Simulation summary

Compound  Symmetry  System  Method  Remark  Result  experiment
orthorhombic VWSe₄  Cmmm  -  GGA-PBEsol  -  net magnetic moment 0.1 μB per atom  -
Ta4C3N  Fmm2  +2.25% shear strain between [100] and [010]  GGA-PBEsol  -  calculated band gap 0.0 eV  -
rhombohedral Pb₂TiSnO₆  R3m  keeping the Pb₂ZrSnO₆ lattice  PW91  -  calculated smallest direct gap 2.105 eV  -
tetragonal SmRuSi  P4/nmm  ε_biax = +2.4% in the (001) plane  MACE-MPA-0 (machine-learned potential)  -  energy relative to the unstrained cell 14.87 meV/atom; mean in-plane stress, positive in tension 4.890 GPa  -
fcc cobalt metal  -  -  GGA-PBE  -  elastic constant C12 187.2 GPa; elastic constant C44 145.3 GPa; largest spin moment on one atom 1.696 μB; Poisson's ratio (Hill average) 0.307; longitudinal speed of sound in a polycrystal 6.319 km/s; transverse speed of sound in a polycrystal 3.335 km/s  C12 = 160 GPa (298 K), C44 = 92 GPa (298 K), Poisson's ratio = 0.337 (β (fcc), 298 K); Co (P63/mmc): longitudinal speed of sound = 5.73 km/s (298 K), transverse speed of sound = 3000 m/s, or 3 km/s; Co (cubic close-packed (fcc), nanocrystalline, Fm-3m): ordered moment = 1.8 μB (film, 21.6 nm, for Co, 300 K, SQUID magnetometry)
tetragonal manganese disilicide (MnSi₂)  I4/mmm  -  GGA-PBE  -  density 5.202 g/cm³; mean distance to the nearest neighbour 2.427 Å; lattice constant a 3.104 Å; lattice constant c 7.362 Å; shortest distance from Mn to another atom 2.481 Å  MnSi2 (phase not stated): density = 5.24 g/cm³ (286 K)
rhombohedral GaAlPSb  R3m  keeping the GaAlAsSb lattice  GGA-PBEsol  doubtful  density of states within about 0.2 eV of the Fermi level 0.046 states/eV per atom  -
TlPbI3  Pm-3m  -  GGA-PBE  -  Poisson's ratio (Hill average) 0.344  -
monoclinic K₂PbGeO₄  C2  -  GGA-PBEsol  -  volume 17 Å³ per atom  -
SnZnSe2  P-6m2  -  LDA  doubtful: the gap is so narrow that the bands may be crossed or inverted  calculated smallest direct gap 0.495 eV  -
iron monoselenide (FeSe)  -  2D sheet  GGA-PBE  doubtful  lowest optical phonon at the zone centre (negative if imaginary) 142.6 cm⁻¹  -
Sb₂Se₂Te  -  2D sheet  r²SCAN  doubtful  electron affinity 4.3 eV  -
hexagonal dicobalt silicide (Co₂Si)  P6₃/mmc  -  PET-OMAD-S (machine-learned potential)  -  volume 10 Å³ per atom  Co2Si (Pnma): volume = 10.89 Å³/atom (diffraction)
tetragonal Cs₂RbTaS₈  I4̄2m  -  LDA  -  volume 27 Å³ per atom  -
stishovite (silicon(IV) oxide)  -  at p = 12 GPa  GGA-PBE  -  change in volume -4.016 %  -
rhombohedral MgPbCSe  R3m  -  MACE-MPA-0 (machine-learned potential)  -  elastic constant C11 56.86 GPa; elastic constant C12 21.85 GPa; elastic constant C13 20.42 GPa; elastic constant C33 92.76 GPa; elastic constant C44 -1.37 GPa  -